Calculated properties

When SrBi2O6 (P-31m) (+1.5% biaxial strain in the (10-10) plane) is calculated with r2SCAN+SOC, the volume is 16.3 Å³ per atom. When unstrained SrBi2O6 (P-31m) is measured, the volume is 15.77 Å³/atom (diffraction). When AgCu2Pt (P-6m2) is calculated with r2SCAN, the volume is 14.1 Å³ per atom.